Simulation summary

rigid-ion Morse (force field) run on SnSiO4 (space group No. 65), (010) in-plane biaxial strain of +2% finished: volume = 10 Å³/atom
MEAM (force field) run on AlN (space group No. 216), +1% uniaxial deformation along [001] finished: volume = 10 Å³/atom; vs observed: unstrained AlN (P63mc): volume 10.43 Å³/atom (diffraction)
PBEsol run on ScBa2BiO6 (space group No. 123), (001) in-plane biaxial strain of +1.5% finished: volume = 15 Å³/atom
LDA run on Ba3SrTa2O9 (space group No. 164) finished: volume = 15 Å³/atom; vs observed: Ba3SrTa2O9 (P63/mmc): volume 16.34 Å³/atom (diffraction)